Computed values

- Ge4Si3 [Cm]: DFT (PBEsol) calculated largest gap near EF 0.417 eV, calculated ε(lowest unoccupied) − ε(highest occupied) 0.417 eV
- zinc orthostannate [Cmmm], S substitutional on O (3-fold site), substituted fraction x = 1/16: CAM-B3LYP calculated largest gap near EF 4.762 eV, calculated ε(lowest unoccupied) − ε(highest occupied) 4.762 eV
- α-BaZrP2O8, Cl substitutional on O (site 2 of 3), substituted fraction x = 1/32: hybrid DFT (HSE06) calculated largest gap near EF 5.023 eV, calculated ε(lowest unoccupied) − ε(highest occupied) 0.792 eV, total spin moment per cell 1 μB, largest on-site spin moment 0.209 μB
- YCo3O6 [C2/m]: LDA+U calculated largest gap near EF 2.020 eV, calculated ε(lowest unoccupied) − ε(highest occupied) 2.020 eV
- SiN2 [Pa-3], Nb substitutional on Si, substituted fraction x = 1/16: DFT (r2SCAN) calculated largest gap near EF 1.766 eV, calculated ε(lowest unoccupied) − ε(highest occupied) 0.740 eV
- In2Ta2CO7 [P-1], close pair: hybrid DFT (HSE06) calculated largest gap near EF 2.943 eV, calculated ε(lowest unoccupied) − ε(highest occupied) 2.943 eV, pair binding energy (negative = bound) -5.425 eV
- Ba4MnTaO8 [Cmmm], neutral O vacancy defect (next to 1 Mn and 1 Ta), supercell of 28 atoms: hybrid DFT (HSE06) calculated largest gap near EF 0.786 eV, calculated ε(lowest unoccupied) − ε(highest occupied) 0.303 eV, total spin moment per cell 8 μB, largest on-site spin moment 4.509 μB
- Rb2TlInO4 [P2/m], neutral In vacancy defect, supercell of 32 atoms: WC calculated largest gap near EF 1.289 eV, calculated ε(lowest unoccupied) − ε(highest occupied) 0.000 eV
- GaAl2AsSb2 [P3m1]: HISS calculated largest gap near EF 0.694 eV, calculated ε(lowest unoccupied) − ε(highest occupied) 0.694 eV
- Ca6ZrSe8 [Fm-3m], neutral Se vacancy (6-fold site), 30-atom cell: hybrid DFT (HSE06) calculated largest gap near EF 1.777 eV, calculated ε(lowest unoccupied) − ε(highest occupied) 0.461 eV, total spin moment per cell 0.000 μB, largest on-site spin moment 0.000 μB
- Hf3TiS8 [P2]: DFT (r2SCAN) calculated largest gap near EF 0.843 eV, calculated ε(lowest unoccupied) − ε(highest occupied) 0.843 eV
- chalcopyrite copper gallium sulfide, Au substitutional on Ga, with 12.5% gold: hybrid DFT (HSE06) calculated largest gap near EF 1.698 eV, calculated ε(lowest unoccupied) − ε(highest occupied) 0.000 eV, largest on-site spin moment 0.000 μB [expt.: undoped CuGaS2 (I-42d): band gap = 2.4 eV]
- HfTi2VO8 [Cm], neutral Ti vacancy (6-fold site), 36-atom cell: HISS calculated largest gap near EF 3.736 eV, calculated ε(lowest unoccupied) − ε(highest occupied) 3.736 eV, total spin moment per cell 1 μB, largest on-site spin moment 0.822 μB
- chalcopyrite silver gallium selenide, Cd substitutional on Ag, substituted fraction x = 1/10: hybrid DFT (HSE06) calculated largest gap near EF 1.198 eV, calculated ε(lowest unoccupied) − ε(highest occupied) 0.000 eV [expt.: undoped AgGaSe2 (chalcopyrite, I-42d): band gap = 1.83 eV (300 K)]
- Ag6GeSO8 [I41/amd], Pb substitutional on Ag (4-fold site), substituted fraction x = 1/12: DFT (r2SCAN) calculated largest gap near EF 0.271 eV, calculated ε(lowest unoccupied) − ε(highest occupied) 0.000 eV
- Na6Ca3Ge3Se2Br16 [P1], near pair: DFT-LDA calculated largest gap near EF 1.726 eV, calculated ε(lowest unoccupied) − ε(highest occupied) 1.726 eV
- orthorhombic beryllium silicon nitride [Pna21]: HSEsol calculated largest gap near EF 6.389 eV, calculated ε(lowest unoccupied) − ε(highest occupied) 6.389 eV
- Mg2Zn4S3Se3 [Pm], Cl substitutional on Se (site 3 of 3), substituted fraction x = 1/6: hybrid DFT (HSE06) calculated largest gap near EF 2.628 eV, calculated ε(lowest unoccupied) − ε(highest occupied) 0.000 eV
- ScInN2 [C2/c], Sn substitutional on In, substituted fraction x = 1/8: hybrid DFT (HSE06) calculated largest gap near EF 2.190 eV, calculated ε(lowest unoccupied) − ε(highest occupied) 0.000 eV
- Al5As2Sb3 [Cm]: CAM-B3LYP calculated largest gap near EF 4.037 eV, calculated ε(lowest unoccupied) − ε(highest occupied) 4.037 eV
- Ge5Si [P2/m], C substitutional on Si, substituted fraction x = 1/8: DD-r²SCANH calculated largest gap near EF 0.734 eV, calculated ε(lowest unoccupied) − ε(highest occupied) 0.734 eV
- Mg3Zn4O7 [Imm2]: DD-r²SCANH calculated largest gap near EF 4.712 eV, calculated ε(lowest unoccupied) − ε(highest occupied) 4.712 eV
- Pb2CdSe2Te [P-3m1], neutral Te-on-Pb antisite, 24-atom cell: HSEsol calculated largest gap near EF 0.799 eV, calculated ε(lowest unoccupied) − ε(highest occupied) 0.799 eV
- Ba2LaSbO6 [C2/m]: r²SCAN+D3(BJ) calculated largest gap near EF 4.783 eV, calculated ε(lowest unoccupied) − ε(highest occupied) 4.783 eV
- K3InCl6 [R-3]: PBEsol+D3(BJ) calculated largest gap near EF 3.771 eV, calculated ε(lowest unoccupied) − ε(highest occupied) 3.771 eV
- PbSnSTe [P-1], neutral Te vacancy defect (next to 2 Pb and 4 Sn), supercell of 32 atoms: hybrid DFT (HSE06) calculated largest gap near EF 0.889 eV, calculated ε(lowest unoccupied) − ε(highest occupied) 0.000 eV
- zinc-blende BeSe [F-43m], Au substituting for Be, 1 in 27: hybrid DFT (HSE06) calculated largest gap near EF 2.675 eV, calculated ε(lowest unoccupied) − ε(highest occupied) 0.000 eV, largest on-site spin moment 0.183 μB [expt.: undoped BeSe (F-43m): band gap = 4.0 eV]
- CsLaIn2Br6 [R3], neutral Br vacancy (2-fold site), 30-atom cell: PBE0 calculated largest gap near EF 1.889 eV, calculated ε(lowest unoccupied) − ε(highest occupied) 1.625 eV, total spin moment per cell 1 μB, largest on-site spin moment 0.158 μB
- chalcopyrite silver indium sulfide [I-42d]: DSH calculated largest gap near EF 1.958 eV, calculated ε(lowest unoccupied) − ε(highest occupied) 1.958 eV [expt.: band gap = 1.9 eV (chalcopyrite)]
- Cu2Ga2SeTe3 [C2]: hybrid DFT (HSE06) calculated largest gap near EF 1.309 eV, calculated ε(lowest unoccupied) − ε(highest occupied) 1.309 eV
- ε-indium monoselenide, Al substitutional on In (site 2 of 2), substituted fraction x = 1/16: HSE06+D3(BJ) calculated largest gap near EF 1.239 eV, calculated ε(lowest unoccupied) − ε(highest occupied) 1.239 eV [expt.: undoped InSe (P-6m2): band gap = 1.31 eV (4 K, near-band-edge photoluminescence peak)]
- Rb2MnBr4 [I4/mmm], S substitutional on Br (next to 1 Mn), substituted fraction x = 1/16: HSE06+SOC calculated largest gap near EF 2.405 eV, calculated ε(lowest unoccupied) − ε(highest occupied) 1.356 eV, total spin moment per cell 0.999 μB, largest on-site spin moment 4.520 μB, highest atom-resolved orbital moment mL in absolute value 0.009 μB